Calculations on AlBSb₂ (P6̄m2) with PBE+D3(BJ) yield a density of states within about 0.4 eV of the Fermi energy of 0.432 states/eV per atom.

With DFT (PBE), we obtain for TaNb₃C₂N₂ (R3̄m) (-0.8% isotropic strain within the (0001) plane) a calculated electronic band gap of 0.00 eV.

Calculations on Ga₂AlP₃ (I4̄m2) with DFT (PBEsol) yield a calculated electronic band gap of 1.47 eV.

With GFN1-xTB (tight binding), we obtain for Nb₂Mo₂S₅Se₃ (P3m1) a V/N of 17.7 Å3/atom.

Calculations on a sheet of Sn2STe (+2% biaxial strain in its plane) with DFT (PBE) yield a lowest optical-branch frequency at the BZ center (negative for an imaginary mode) of -106.2 cm^-1.

With DFT (PBE), we obtain for ordered Ta₀.₅Nb₀.₅C (Cm) (uniaxial strain ∥ [100]: -4.5%) a V/N of 11.0 Å3/atom.

Calculations on Fe₂Co₃Ni₃ (Pmc2₁) (shear strain of +5.4% between the [001] and [010] directions) with DFT-LDA yield a calculated electronic band gap of 0.00 eV.

With r2SCAN meta-GGA, we obtain for PbFeTaO₅ (C2/c) a maximum atom-resolved spin moment of 4.010 Bohr magnetons.

Calculations on ordered Ge₂.₅Sn₀.₅N₄ (Pm) with DFT (PBEsol) yield a conduction-band effective mass of 0.21 m_0.

Calculations on galena (PbS) with DFT (PBE) yield a modulus of rigidity (Hill average) of 30.39 GPa, a VRH-averaged elastic modulus E of 76.57 GPa, a C11 of 126.1 GPa, a C12 of 16.69 GPa, a C44 of 20.06 GPa and a Hill-averaged Poisson ratio of 0.260. In experiments on PbS (Fm-3m), the shear modulus is 33 GPa (cubic, polycrystal, 293 K), the Young's modulus is 68.95 GPa (polycrystal, PECS sintered, resonant ultrasound spectroscopy), the C11 is 124 GPa (300 K), the C12 is 29.8 GPa (cubic), the C44 is 25 GPa (galena, single crystal, 298 K) and the Poisson's ratio is 0.27 (295 K, Voigt-Reuss-Hill average of measured elastic constants).

Calculations on Sn₂GePb₅ (P3m1) (uniaxial strain ∥ [0001]: -1.5%) with DFT (PBEsol) yield a V/N of 36.8 Å3/atom.

Calculations on In2AlGaAs4 (Pm) (+0.5% uniaxial strain along [100]) with DFT (PBEsol) yield a calculated electronic band gap of 0.20 eV.

With DFT (PBEsol), we obtain for InGaAl₂N₄ (P3m1) a calculated lowest direct bandgap of 0.895 eV.

Calculations on C15 ZrZn₂ (Fd3̄m) with MS2 yield a V/N of 16.2 Å3/atom. Measurements on it find a volume of 16.86 Å³/atom (diffraction).

Calculations on 4H-SiC (uniaxial strain ∥ [0001]: -1.6%) with PET-OMat-S (machine-learned potential) (remark: without LO-TO splitting) yield a top zone-centre optical mode of 929 cm^-1. Experiment gives unstrained SiC (3-layer polytype, F-43m) a highest zone-centre phonon of 795 cm⁻¹ (Raman).

With r2SCAN+rVV10, we obtain for GeYGa₃Te₇ (P3m1) a density of 6.131 g/cm^3, a mean nearest-neighbour (NN) spacing of 2.830 angstrom, a lattice constant a of 4.100 angstrom, a c-axis lattice parameter of 23.51 angstrom and an average of the 6 shortest interatomic distances from the Y site of 3.048 angstrom.

With TPSS, we obtain for Sc4CdSnC2 (P-6m2) a density of states within about 0.2 eV of the Fermi energy of 0.650 states/eV per atom.

Calculations on CdMnSeTe (Cm) (+1.5% uniaxial strain along [100]) with DFT-LDA yield a net magnetization of 0.00 μB per atom.

With PET-OMat-S (machine-learned potential), we obtain for Pt₃Ni₃GeSi₂ (P6̄) a C44 of 78.31 GPa.

Calculations on TaWGe₂ (R3̄m) with PET-OMAD-S (machine-learned potential) yield a V/N of 17.0 Å3/atom.

Calculations on Ni2PCl (P-4m2) (+2% biaxial strain in the (001) plane) with DFT (PBE) yield an elastic strain energy of 3.327 meV/atom and an average in-plane stress (σxx + σyy)/2 (tensile > 0) of 1.781 GPa.

With DFT (PBEsol), we obtain for IrCoSi₂ (P2₁) (+1% isotropic strain within the (001) plane) a distance from Co to its farthest first-shell neighbor of 2.897 angstrom and an εzz (z normal to the (001) plane) of -1.170 %.

With DFT (PBE), we obtain for Cr₄Zr₂Si₅ (Ibam) a calculated Eg sampled on the k-grid (possibly larger than the full-zone gap, set to 0 when less than 0.1 eV) of 0.00 eV.

Calculations on awaruite (Ni₃Fe) with rev-vdW-DF2 yield a net magnetization of 1.16 μB per atom. Measurements on it find a saturation moment per atom of 1.2 μB (Cu3Au type, ordered, approximate).